r²SCAN predicts that Al5P2As2Sb (R3m) (at 3 GPa) has a lattice constant a of 3.974 Å, a lattice constant c of 48.85 Å, a density of 3.492 g/cm³, a mean distance to the nearest neighbour of 2.402 Å, a shortest distance from As to its first shell of neighbours of 2.429 Å and a longest distance from As to its first shell of neighbours of 2.433 Å.
r²SCAN predicts that MgPd2Ag intermetallic (C2/m, no. 12) has a lattice constant a of 5.893 Å, a lattice constant b of 5.888 Å, a lattice constant c of 3.645 Å, a density of 9.057 g/cm³, a mean distance to the nearest neighbour of 2.767 Å and a mean distance from Ag to its 12 nearest neighbours of 2.827 Å.
r²SCAN predicts that Rb2SeBr4 (I4/mmm, no. 139) ((110) in-plane biaxial strain of +2%) has a lattice constant a of 7.710 Å, a lattice constant c of 9.287 Å, a density of 3.428 g/cm³, a mean distance to the nearest neighbour of 2.885 Å, a shortest distance from Se to its first shell of neighbours of 2.620 Å and a longest distance from Se to its first shell of neighbours of 2.622 Å.
r²SCAN predicts that the vanadium germanide V5Ge (Cmmm, no. 65) has a lattice constant a of 4.135 Å, a lattice constant b of 12.31 Å, a lattice constant c of 3.141 Å, a density of 6.801 g/cm³, a mean distance to the nearest neighbour of 2.556 Å and a mean distance from V to its 8 nearest neighbours of 2.586 Å.
r²SCAN gives the strontium nickel silicide SrNi2Si2 (I4/mmm, no. 139) ((001) in-plane biaxial strain of -3.6%) a lattice constant a of 3.903 Å, a lattice constant c of 10.75 Å, a density of 5.297 g/cm³, a mean distance to the nearest neighbour of 2.439 Å, a shortest distance from Si to its first shell of neighbours of 2.256 Å and a longest distance from Si to its first shell of neighbours of 2.256 Å.
r²SCAN predicts that SnGeSi2O8 (C2/m, no. 12) has a lattice constant a of 8.736 Å, a lattice constant b of 5.745 Å, a lattice constant c of 4.397 Å, a density of 5.652 g/cm³, a mean distance to the nearest neighbour of 1.819 Å and a β of the conventional cell of 91.40 °.
r²SCAN predicts that Nb10SnPb intermetallic (C2/m, no. 12) (uniaxial [100] strain of -1.5%) has a lattice constant a of 9.162 Å, a lattice constant b of 7.020 Å, a lattice constant c of 7.311 Å, a density of 9.333 g/cm³, a mean distance to the nearest neighbour of 2.856 Å and a shortest distance from Nb to its first shell of neighbours of 2.846 Å.
r²SCAN predicts that KBaHgBi (F-43m) has a lattice constant a of 8.408 Å, a density of 6.548 g/cm³ and a mean distance to the nearest neighbour of 3.641 Å.
r²SCAN gives BaLaZn2Si2 (P-3m1) (+2% biaxial strain in the (0001) plane) a lattice constant a of 4.357 Å, a lattice constant c of 9.228 Å, a density of 5.070 g/cm³, a mean distance to the nearest neighbour of 2.812 Å, a shortest distance from La to its first shell of neighbours of 3.250 Å and a longest distance from La to its first shell of neighbours of 3.276 Å.
r²SCAN predicts that SrLaPSe (R3m, no. 160) ((0001) in-plane biaxial strain of +1.6%) has a lattice constant a of 4.433 Å, a lattice constant c of 21.26 Å, a density of 4.633 g/cm³, a mean distance to the nearest neighbour of 3.060 Å, a shortest distance from Se to its first shell of neighbours of 3.164 Å and a longest distance from Se to its first shell of neighbours of 3.187 Å.
r2SCAN+D3(BJ) gives HfSSe (P3m1, no. 156) ((0001) in-plane biaxial strain of -4.5%) a lattice constant a of 3.516 Å, a lattice constant c of 6.146 Å, a density of 7.309 g/cm³, a mean distance to the nearest neighbour of 2.542 Å, a shortest distance from Se to its first shell of neighbours of 2.627 Å and a longest distance from Se to its first shell of neighbours of 2.627 Å.
r²SCAN predicts that Ca4S3Se (P4/mmm, no. 123) (external pressure of 0.5 GPa) has a lattice constant a of 4.062 Å, a lattice constant c of 11.48 Å, a density of 2.941 g/cm³, a mean distance to the nearest neighbour of 2.838 Å, a shortest distance from Se to its first shell of neighbours of 2.872 Å and a longest distance from Se to its first shell of neighbours of 2.929 Å.
HSE06 predicts that the yttrium phosphide YP5 (P21/m, no. 11) (uniaxial [010] strain of +1.6%) has a lattice constant a of 4.926 Å, a lattice constant b of 9.535 Å, a lattice constant c of 5.331 Å, a density of 3.307 g/cm³, a mean distance to the nearest neighbour of 2.297 Å and a shortest distance from Y to its first shell of neighbours of 2.937 Å.
HSE06 predicts that AcGaF6 (R-3m) (at 8 GPa) has a lattice constant a of 6.997 Å, a lattice constant c of 6.830 Å, a density of 7.065 g/cm³, a mean distance to the nearest neighbour of 1.954 Å, a shortest distance from Ga to its first shell of neighbours of 1.864 Å and a longest distance from Ga to its first shell of neighbours of 1.864 Å.
HSE06 gives BeZnGe2As4 (I-4) (+0.5% uniaxial strain along [110]) a lattice constant a of 5.552 Å, a lattice constant c of 11.04 Å, a density of 5.068 g/cm³, a mean distance to the nearest neighbour of 2.339 Å, a shortest distance from As to its first shell of neighbours of 2.276 Å and a longest distance from As to its first shell of neighbours of 2.455 Å.
r2SCAN+D3(BJ) predicts that WMoS3Se (P3m1, no. 156) has a lattice constant a of 3.201 Å, a lattice constant c of 12.52 Å, a density of 6.800 g/cm³, a mean distance to the nearest neighbour of 2.425 Å, a shortest distance from W to its first shell of neighbours of 2.405 Å and a longest distance from W to its first shell of neighbours of 2.519 Å.
GGA-PBEsol predicts that the strontium silver copper silicide SrAgCuSi2 (F222, no. 22) has a lattice constant a of 5.995 Å, a lattice constant b of 6.011 Å, a lattice constant c of 10.12 Å, a density of 5.743 g/cm³, a mean distance to the nearest neighbour of 2.601 Å and a mean distance from Ag to its 4 nearest neighbours of 2.510 Å.
r²SCAN gives RhCu3 (I4/mmm) a lattice constant a of 3.683 Å, a lattice constant c of 7.163 Å, a density of 10.03 g/cm³ and a mean distance to the nearest neighbour of 2.569 Å.
r2SCAN+rVV10 predicts that TiSSe (Pmn21) has a lattice constant a of 3.470 Å, a lattice constant b of 6.013 Å, a lattice constant c of 12.12 Å, a density of 4.172 g/cm³ and a mean distance to the nearest neighbour of 2.454 Å.
HSE06 predicts that wolframite-type ZnWO4 (uniaxial [010] strain of +1%) has a lattice constant a of 4.686 Å, a lattice constant b of 5.808 Å, a lattice constant c of 4.895 Å, a density of 7.809 g/cm³, a mean distance to the nearest neighbour of 1.862 Å and a shortest distance from O to its first shell of neighbours of 1.779 Å. Measurements on ZnWO4 (P2/c) find a = 4.698, b = 5.722, c = 4.928 Å (powder XRD, on the paper's own axes). Measurements on unstrained ZnWO4 (P2/c) find a density of 7.87 g/cm³.
r²SCAN gives Sn3GeO8 (R-3, no. 148) a lattice constant a of 6.998 Å, a lattice constant c of 8.841 Å, a density of 7.396 g/cm³ and a mean distance to the nearest neighbour of 1.968 Å.
r²SCAN gives InBN2 (P-4m2, no. 115) (external pressure of 3 GPa) a lattice constant a of 2.919 Å, a lattice constant c of 4.646 Å, a density of 6.446 g/cm³, a mean distance to the nearest neighbour of 1.776 Å, a shortest distance from N to its first shell of neighbours of 1.666 Å and a longest distance from N to its first shell of neighbours of 1.666 Å.
r²SCAN gives CdHg3STe3 (R3m) a lattice constant a of 9.042 Å, a lattice constant c of 11.14 Å, a density of 7.130 g/cm³ and a mean distance to the nearest neighbour of 2.685 Å.
r²SCAN predicts that AlGaN2 (R3m) (+1.6% biaxial strain in the (0001) plane) has a lattice constant a of 3.186 Å, a lattice constant c of 30.55 Å, a density of 4.629 g/cm³, a mean distance to the nearest neighbour of 1.918 Å, a shortest distance from N to its first shell of neighbours of 1.886 Å and a longest distance from N to its first shell of neighbours of 1.962 Å.
GGA-PBEsol predicts that CrN (I4/mmm) has a lattice constant a of 2.883 Å, a lattice constant c of 4.057 Å, a density of 6.500 g/cm³ and a mean distance to the nearest neighbour of 2.029 Å. In the lab, CrN (cubic, Fm-3m) shows a density of 6.141 g/cm³ (X-ray density).
r²SCAN gives the barium titanium tin oxide Ba2TiSnO6 (Fm-3m, no. 225) (external pressure of 6 GPa) a lattice constant a of 8.043 Å, a density of 6.857 g/cm³, a mean distance to the nearest neighbour of 2.149 Å, a shortest distance from Ti to its first shell of neighbours of 1.964 Å, a longest distance from Ti to its first shell of neighbours of 1.964 Å and a change in volume of -3.240 %.
r²SCAN predicts that chalcopyrite CdSnAs2 (I-42d) has a lattice constant a of 6.144 Å, a lattice constant c of 12.03 Å, a density of 5.574 g/cm³, a mean distance to the nearest neighbour of 2.634 Å, a shortest distance from As to its first shell of neighbours of 2.626 Å and a longest distance from As to its first shell of neighbours of 2.658 Å. Measurements on it find a = 6.092 Å (chalcopyrite, X-ray diffraction) and a density of 5.72 g/cm³ (chalcopyrite).
r²SCAN gives LaRhPt intermetallic (Imma, no. 74) a lattice constant a of 5.433 Å, a lattice constant b of 5.501 Å, a lattice constant c of 7.736 Å, a density of 12.55 g/cm³ and a mean distance to the nearest neighbour of 2.883 Å.
HSE06+D3 gives RuO4 (I-42m) (at 1.5 GPa) a lattice constant a of 4.340 Å, a lattice constant c of 7.915 Å, a density of 3.678 g/cm³, a mean distance to the nearest neighbour of 1.669 Å, a shortest distance from Ru to its first shell of neighbours of 1.669 Å and a longest distance from Ru to its first shell of neighbours of 1.669 Å. Experiment gives RuO4 (orthorhombic) at ambient pressure a density of 3.29 g/cm³ (294 K).
r²SCAN gives MgLaNi2P2 (P-3m1) (-1.5% biaxial strain in the (11-20) plane) a lattice constant a of 3.939 Å, a lattice constant c of 6.922 Å, a density of 6.039 g/cm³, a mean distance to the nearest neighbour of 2.448 Å, a shortest distance from La to its first shell of neighbours of 3.004 Å and a longest distance from La to its first shell of neighbours of 3.461 Å.
r²SCAN predicts that Fe3AlGe2 (Cmmm) has a lattice constant a of 4.998 Å, a lattice constant b of 8.651 Å, a lattice constant c of 4.046 Å, a density of 6.451 g/cm³, a mean distance to the nearest neighbour of 2.486 Å and a mean distance from Al to its 6 nearest neighbours of 2.498 Å.
r²SCAN gives B19 WIr ((001) in-plane biaxial strain of -0.8%) a lattice constant a of 4.421 Å, a lattice constant b of 2.744 Å, a lattice constant c of 4.853 Å, a density of 21.21 g/cm³, a mean distance to the nearest neighbour of 2.704 Å and a shortest distance from W to its first shell of neighbours of 2.704 Å. Measurements on WIr (Pmma) find a = 4.452, b = 2.76, c = 4.811 Å (on the paper's own axes).